{"formula": "monoclinic NbTi3O8", "sg": "No. 12", "xc": "revPBE", "volume per atom [A^3/atom]": 11}
{"formula": "rhombohedral NaInCl4 (sodium tetrachloroindate)", "sg": "No. 166", "xc": "PBE+D3(BJ)", "volume per atom [A^3/atom]": 24}
{"formula": "hexagonal RbCdBr3 (rubidium cadmium bromide)", "sg": "No. 194", "xc": "rSCAN", "volume per atom [A^3/atom]": 34}
{"formula": "rhombohedral Ti2Si3C5", "sg": "No. 160", "xc": "DFT (PBE)", "volume per atom [A^3/atom]": 12}
{"formula": "WMoSe4", "sg": "Pmma", "case": "+1% biaxial strain in the (100) plane", "xc": "PBE+D3(BJ)", "volume per atom [A^3/atom]": 20}
{"formula": "Ta2Mo2O11", "sg": "R-3m", "xc": "r2SCAN+D3(BJ)-ATM", "volume per atom [A^3/atom]": 15}
{"formula": "hexagonal sodium phosphide", "xc": "DFT (PBEsol)", "volume per atom [A^3/atom]": 23, "observed": "volume = 23.32 Å³/atom (165 K, diffraction)"}
{"formula": "GaVS4", "sg": "Cmcm", "case": "+0.8% biaxial strain in the (001) plane", "xc": "DFT (PBEsol)", "volume per atom [A^3/atom]": 20}
{"formula": "monoclinic NiFe", "sg": "No. 8", "case": "+2% biaxial strain in the (001) plane", "xc": "PET-OMat-S (machine-learned potential)", "volume per atom [A^3/atom]": 11, "observed": "unstrained NiFe (P4/mmm): volume = 11.49 Å³/atom (diffraction)"}
{"formula": "orthorhombic AlB5N6", "sg": "No. 38", "xc": "GFN1-xTB (tight binding)", "remark": "doubtful: it relaxed to a cell whose proportions differ from the given one's by over 8%", "volume per atom [A^3/atom]": 11}
{"formula": "tetragonal PbSn4S5", "sg": "No. 139", "xc": "DFT (PBEsol)", "volume per atom [A^3/atom]": 24}
{"formula": "hexagonal Ti3AlC2 (titanium aluminum carbide 312)", "sg": "No. 194", "xc": "DFT (PBE)", "volume per atom [A^3/atom]": 13}
{"formula": "tetragonal Cu2Sb (dicopper antimonide)", "sg": "No. 129", "case": "-0.75% biaxial strain in the (001) plane", "xc": "DFT-LDA", "volume per atom [A^3/atom]": 15, "observed": "unstrained Cu2Sb (P4/nmm): volume = 16.28 Å³/atom (diffraction)"}
{"formula": "tetragonal Li2SrSnS4", "sg": "No. 121", "case": "at 1 GPa", "xc": "optB88-vdW", "volume per atom [A^3/atom]": 22, "observed": "Li2SrSnS4 (I-42m) at ambient pressure: volume = 21.94 Å³/atom (296 K, diffraction)"}
{"formula": "cubic Pb2HfRuO6", "sg": "No. 225", "xc": "MACE-MPA-0 (machine-learned potential)", "volume per atom [A^3/atom]": 14}
{"formula": "cubic cesium lead tribromide", "sg": "No. 221", "xc": "DFT (PBE)", "volume per atom [A^3/atom]": 43, "observed": "volume = 40.45 Å³/atom (diffraction)"}